Computed values

DFT (r2SCAN) predicts that CdTaN2 in P4/mmm has a D(E) averaged from about 0.2 eV below to about 0.2 eV above EF of 0.243 states/eV per atom, a Fermi-surface average of vF of 6.948 10⁵ m/s, a Drude plasma energy ħω_p averaged over directions of 5.532 eV, a Drude plasma frequency for light polarized in the basal plane of 5.983 eV, an ωp ∥ c of 4.497 eV and a (ρλ)_avg over directions of 12.50 10⁻¹⁶ Ω m².

HSE06+BSE predicts that Sr4BrCl7 in P-43m has a refractive index at 589 nm including excitonic effects of 1.882.

DFT (r2SCAN) gives KInO2 in P63/mmc (biaxially strained by +1% in the (11-20) plane) a softest optical mode frequency at q = 0 (negative if unstable) of 51.45 cm-1, a mean high-frequency relative permittivity of 3.603 and an orientationally averaged refractive index in the long-wavelength limit of 1.898.

r2SCAN+SOC gives FeCo2Ga in Fm-3m a D(E) averaged from about 0.2 eV below to about 0.2 eV above EF of 0.398 states/eV per atom, a largest atomic spin magnetic moment of 2.921 μ_B and a largest absolute orbital contribution to an atom's magnetic moment of 0.041 μ_B.

DFT (r2SCAN) gives Cs3Rb3Zn2HgTe3 in Imm2 a frequency of the highest optical mode at Γ in the computed cell of 79.30 cm-1 and an energy of mixing ΔE_mix (reference states: CsRbHgTe and CsRbZnTe, both in space group F-43m) of 0.002 meV per atom.

hybrid DFT (HSE06) predicts that MnFe2Si in Fm-3m (+1.6% biaxial strain in the (110) plane, other dimensions held) (remark: doubtful) has an E_strain of -83.91 meV per atom and a direction-averaged in-plane stress σip (positive for tension) of -4.436 GPa.

LDA (VWN) gives Hf2CuAs4 in P-4m2 a D(E) averaged from about 0.2 eV below to about 0.2 eV above EF of 0.217 states/eV per atom.

DFT-PBEsol predicts that MgHfIrIn in F-43m has a theoretical E_gap of 0.8 eV.

DFT (LDA) gives potassium hexafluorotantalate(V) (KTaF6) in Fm-3m (remark: doubtful) an electron effective mass m* of 5.64 mₑ.

r2SCAN+D3(BJ)-ATM predicts that Cs2GeF2Cl4 in I4/mmm (biaxially strained by +2% in the (001) plane) has a mean high-frequency relative permittivity of 2.404, an orientationally averaged refractive index in the long-wavelength limit of 1.550 and a Δn (ne − no) of -0.058.

hybrid DFT (HSE06) predicts that Ba2CuAu in R3m (same cell size and shape as Ba2CuZn) has a theoretical E_gap of 0.0 eV.

DFT (r2SCAN) predicts that YClBr2 in C2/m (remark: doubtful) has an electron effective mass m* of 1.60 mₑ.

hybrid DFT (HSE06) gives ordered Zn0.8Hg0.2Te in R3m an E_form of -0.5 eV atom⁻¹.

DFT (r2SCAN) predicts that barium zinc oxide (BaZnO2) in R-3m has an atomic volume of 22 Å³/atom. Experiment gives BaZnO2 (P3121) a volume of 16.84 Å³/atom (diffraction).

HSEsol gives Ca4Zn in I4/m a theoretical E_gap of 0.0 eV.

DFT-PBEsol predicts that ordered Ga0.4Al0.6P0.6As0.4 in Imm2 has a static dielectric constant κ of 12.

rev-vdW-DF2 gives Cr5Cu in Cmmm (remark: doubtful: it includes the strain energy of another functional's geometry) an E_form of 0.2 eV atom⁻¹.

vdW-DF3-opt2 gives Zr2Ni2Ga in Cmmm a D(E) averaged from about 0.2 eV below to about 0.2 eV above EF of 0.796 states/eV per atom.

HSE12s predicts that Ti4AlN2S in P-6m2 has an atomic volume of 12 Å³/atom.

GFN1-xTB (tight binding) gives TiSi3C4 in Amm2 (uniaxially strained by +2.25% along [010]) an atomic volume of 11 Å³/atom.

PET-OMat-S (machine-learned potential) gives LiIrBi2O6 in R3 (biaxially strained by -3.6% in the (11-20) plane, cell otherwise fixed) (remark: without LO-TO splitting) a highest phonon wavenumber at q = 0 (without LO–TO splitting) of 638 cm-1.

DFT (r2SCAN) predicts that ordered CaS0.75Se0.25 in Pm-3m has an atomic volume of 24 Å³/atom.

DFT (r2SCAN) predicts that calcium tin oxide (CaSnO3) in R-3 (biaxially strained by +2% in the (0001) plane) has a theoretical E_gap of 3.5 eV. In the lab, unstrained CaSnO3 (R-3) shows a band gap of 4.4 eV (powder, optical absorption).

HISS gives scheelite SrWO4 in I41/a (-0.75% uniaxial strain along [110]) a theoretical Eg^dir of 6.849 eV.

DFT-PBEsol predicts that NaKPdC2 in P3m1 (remark: doubtful) has a directionally averaged hole effective mass (harmonic mean) of 0.746 mₑ.

hybrid DFT (HSE06) predicts that Zr3Au6Fe2Co in C2/m has an E_form of 0.1 eV atom⁻¹.

AK13 predicts that ordered AgAlSe1.5Te0.5 in C2 (remark: doubtful) has a directionally averaged hole effective mass (harmonic mean) of 0.782 mₑ.

DFT (r2SCAN) gives Cd2Mg5S7 in R3m a static dielectric constant κ of 7.

hybrid DFT (HSE06) gives PbBiO2I in I4mm a cell length a of 4.016 Å, a c-axis length of 14.01 Å, a ρ_calc of 8.456 g/cm3 and an average distance from each atom to its closest neighbor of 2.562 Å.

DFT (r2SCAN) predicts that FeSbS in P21/c has an atomic volume of 16 Å³/atom. When it is measured, the volume is 16.59 Å³/atom (diffraction).

GFN1-xTB (tight binding) gives Pb3CdSe2Te2 in R3m (remark: without LO-TO splitting) a highest phonon wavenumber at q = 0 (without LO–TO splitting) of 177 cm-1.

hybrid DFT (HSE06) predicts that La2PtZn in Amm2 has an E_form of -0.8 eV atom⁻¹.